1. cubic Li2Pd3B (P4332, cubic): r²SCAN+D3 volume 12.7 Å³ per atom; vs observed: volume = 12.83 Å³/atom (diffraction)
2. Gd(NO3)(OH)2 (P21): r²SCAN+D3 volume 9.9 Å³ per atom; vs observed: volume = 10.11 Å³/atom (296 K, diffraction)
3. monoclinic iodine(I) chloride (P21/c, monoclinic): HSEsol volume 36.6 Å³ per atom; vs observed: volume = 35.72 Å³/atom (diffraction)
4. calcite-type vanadium(III) borate (R-3c, rhombohedral): vdW-DF2 volume 9.5 Å³ per atom; vs observed: volume = 8.64 Å³/atom (diffraction)
5. PbCl2-type tin dichloride: rev-vdW-DF2 volume 26.1 Å³ per atom; vs observed: volume = 26.49 Å³/atom (diffraction)
6. orthorhombic calcium dihydride: vdW-DF-cx volume 11.6 Å³ per atom; vs observed: volume = 12.23 Å³/atom (293 K, diffraction)
7. inverse spinel magnesium ferrite (Imma, orthorhombic): r2SCAN volume 10.4 Å³ per atom; vs observed: MgFe2O4 (P4122): volume = 9.98 Å³/atom (diffraction)
8. α-iron tetraphosphide: r²SCAN0 volume 14.3 Å³ per atom; vs observed: FeP4 (C2221): volume = 14.13 Å³/atom (diffraction)
9. calcite-type iron(III) borate: revPBE+D3 (remark: D3 may have made this false) volume 9.2 Å³ per atom; vs observed: volume = 8.95 Å³/atom (diffraction)
10. cubic spinel trigermanium tetranitride: r²SCAN+D3 volume 9.8 Å³ per atom
11. orthorhombic Ba2YInTe5 (Cmc21, orthorhombic): r²SCAN+D4 volume 36.6 Å³ per atom; vs observed: volume = 35.49 Å³/atom (153 K, diffraction)
12. Ba2BiInSe5 (Cmc21): HSEsol volume 29.7 Å³ per atom; vs observed: volume = 30.29 Å³/atom (293 K, diffraction)
13. alpha-beryllium dihydride: PBE+D3 volume 7.2 Å³ per atom; vs observed: volume = 8.09 Å³/atom (diffraction)
14. tetragonal copper iron disulfide (I-42d, tetragonal): vdW-DF3-opt2 volume 17.5 Å³ per atom; vs observed: volume = 18.22 Å³/atom (diffraction)
15. thenardite-type cadmium orthosilicate: rVV10 volume 13.0 Å³ per atom
16. kagome Fe3Sn2 (R-3m): r²SCAN+D3 volume 16.1 Å³ per atom